First-principles data

kalsilite (KAlSiO4) in P63, +2% biaxial strain in the (0001) plane
functional: GGA-PBEsol
remark: without LO-TO splitting
maximum zone-center phonon frequency (no LO-TO splitting): 1103 cm^-1

Sc3GaAl2N6 in Cm, no. 8
functional: MACE-MPA-0 (machine-learned potential)
remark: without LO-TO splitting
maximum zone-center phonon frequency (no LO-TO splitting): 710 cm^-1

ordered CsTa0.5Nb0.5O3 in Pmm2, no. 25, -3.6% (001) biaxial strain
functional: GGA-PBE
average volume per atom: 18.0 A^3/atom

KAu5 in P6/mmm, no. 191
functional: r²SCAN
remark: doubtful
lattice parameter c: 4.508 Å
experiment: a = 5.663, c = 4.483 Å (diffraction)

ordered LiTa0.5Nb0.5O3 in R-3, no. 148, pressure: 12 GPa
functional: GGA-PBE
relative change in volume ΔV/V_0: -6.984 %

strontium bromide (SrBr2) in P42/mnm, no. 136, fixed CaBr2 cell
functional: r²SCAN
lowest optical-branch frequency at the BZ center (negative for an imaginary mode): -46.53 cm^-1

AgPdMn2As2 in P-4m2, no. 115
functional: SevenNet-l3i5 (machine-learned potential)
remark: not the ground state; without LO-TO splitting
maximum zone-center phonon frequency (no LO-TO splitting): 241 cm^-1

ordered Ge0.5Si0.5O2 in I-4, no. 82
functional: r²SCAN
cell length a: 4.968 Å
lattice parameter c: 7.455 Å
density ρ: 2.973 g/cm^3
average nearest-neighbor distance ⟨d_NN⟩: 1.641 Å
min. Si–1NN distance: 1.622 Å
distance from Si to its farthest first-shell neighbor: 1.622 Å

sodium hexafluorobismuthate (NaBiF6) in Fm-3m, no. 225, fixed NaSbF6 cell
functional: GGA-PBEsol
remark: doubtful; without LO-TO splitting
maximum zone-center phonon frequency (no LO-TO splitting): 587 cm^-1

antiperovskite Ca3PbO, uniaxial strain ∥ [110]: +2%
functional: GGA-PBEsol
remark: without LO-TO splitting
maximum zone-center phonon frequency (no LO-TO splitting): 292 cm^-1

ordered In0.75Ga0.25Te in P3m1, no. 156
functional: PBE+D3(BJ)
density ρ: 5.690 g/cm^3
average nearest-neighbor distance ⟨d_NN⟩: 2.761 Å
cell length a: 4.261 Å
lattice parameter c: 17.16 Å
⟨d⟩ from the Te site to its 3 NNs: 2.819 Å

Cu2Cd3P10 in R3m, -1% uniaxial strain along [1-100]
functional: GGA-PBEsol
cell length a: 7.337 Å
lattice parameter c: 17.99 Å
density ρ: 4.566 g/cm^3
average nearest-neighbor distance ⟨d_NN⟩: 2.269 Å
min. P–1NN distance: 2.183 Å
distance from P to its farthest first-shell neighbor: 2.297 Å

NiAg in R-3m, no. 166, +3% (11-20) biaxial strain
functional: SevenNet-l3i5 (machine-learned potential)
strain energy E_s: 15.92 meV atom⁻¹
mean in-plane stress (negative in compression): 5.593 GPa

Hf3TiN4 in Pm-3m
functional: PW91
density of states N(E) averaged over approximately E_F ± 0.2 eV: 0.383 states/eV per atom

Cd2SSe in P3m1, +1% biaxial strain in the (0001) plane, other dimensions held
functional: GGA-PBEsol
average nearest-neighbor distance ⟨d_NN⟩: 2.582 Å
min. Cd–1NN distance: 2.539 Å
distance from Cd to its farthest first-shell neighbor: 2.654 Å

AuCu2Sn in Pmmn, no. 59
functional: PET-OMat-S (machine-learned potential)
remark: without LO-TO splitting
maximum zone-center phonon frequency (no LO-TO splitting): 185 cm^-1

ScNiSb in F-43m, no. 216, fixed LuNiSb cell
functional: GGA-PBE
average nearest-neighbor distance ⟨d_NN⟩: 2.719 Å
⟨d⟩ from the Sc site to its 4 NNs: 2.719 Å

HfTaC2 in P4/mmm, on the lattice of VTaC2
functional: optB88-vdW
density of states N(E) averaged over approximately E_F ± 0.2 eV: 0.243 states/eV per atom
Fermi velocity averaged over the Fermi surface: 8.524 10⁵ m/s
Hill-averaged shear modulus G_H: 293.3 GPa
E_Hill: 729.8 GPa
elastic constant C11: 836.5 GPa
elastic constant C12: 400.6 GPa
experiment: unstrained HfTaC2 (alloy, Fm-3m): Young's modulus = 549 GPa (95.7% dense)

WVO4 in P2/m, no. 10
functional: PBEsol+U
net magnetization: 0.00 μ_B/atom

EuNd2Zn11 in Immm, no. 71
functional: PBE+U
formation enthalpy: -0.31 eV/atom

TeMoS6 in P4/mmm, at 5 GPa
functional: GGA-PBEsol
average volume per atom: 26.5 A^3/atom

ordered Ti0.75Zr0.25O2 in Cmmm, no. 65
functional: SevenNet-l3i5 (machine-learned potential)
average volume per atom: 9.9 A^3/atom

Cd3Hg3SSe5 in P3m1, no. 156
functional: Stillinger-Weber (force field)
elastic constant C44: 23.00 GPa
Poisson's ratio (Hill): 0.295
longitudinal wave velocity of the polycrystalline aggregate: 3.579 km/s
transverse elastic wave velocity in the polycrystal: 1.928 km/s
Debye temperature Θ_D from the average sound velocity: 212.5 K

Na5LiSe6 in P-62m, no. 189, uniaxial strain ∥ [001]: +1.6%
functional: GGA-PBEsol
cell length a: 7.838 Å
lattice parameter c: 5.481 Å
density ρ: 3.353 g/cm^3
average nearest-neighbor distance ⟨d_NN⟩: 2.707 Å
min. Na–1NN distance: 2.953 Å
distance from Na to its farthest first-shell neighbor: 3.098 Å